DFT results

At the r2SCAN+U level, K₂Pu₂O₇ (#11) shows a ΔH_f of -2.58 eV atom⁻¹. According to DFT (r2SCAN), B2 AuCd (Pm-3m) has a ΔH_f of -0.21 eV atom⁻¹. In experiments on it, the formation enthalpy is -37.8 kJ/mol, or -0.196 eV/atom. At the DFT (r2SCAN) level, SrCu₉Ga₄ (#140) shows a ΔH_f of -0.21 eV atom⁻¹. At the DFT (r2SCAN) level, CrRh2Ir (P4/mmm) shows a ΔH_f of -0.18 eV atom⁻¹. According to DFT (r2SCAN), LaPt₂Si₂ (#129) has a ΔH_f of -1.19 eV atom⁻¹. According to r2SCAN+U, Cs₄NpF₁₀ (#87) has a ΔH_f of -3.07 eV atom⁻¹. At the DFT (r2SCAN) level, CrPt₆Cu (#123) shows a ΔH_f of -0.24 eV atom⁻¹. At the DFT (r2SCAN) level, CmSiS₃ (#14) shows a ΔH_f of -1.48 eV atom⁻¹. At the r2SCAN+rVV10 level, Rb3DyBi2Te6 (C2/m) shows a ΔH_f of -1.03 eV atom⁻¹. At the DFT (r2SCAN) level, ordered TiTa₀.₅Nb₀.₅ (#63) shows a ΔH_f of 0.06 eV atom⁻¹. According to DFT (r2SCAN), SrRuSi2 (P21/m) has a ΔH_f of -0.62 eV atom⁻¹. At the DFT (r2SCAN) level, ScNbRu2 (Fm-3m) shows a ΔH_f of -0.59 eV atom⁻¹.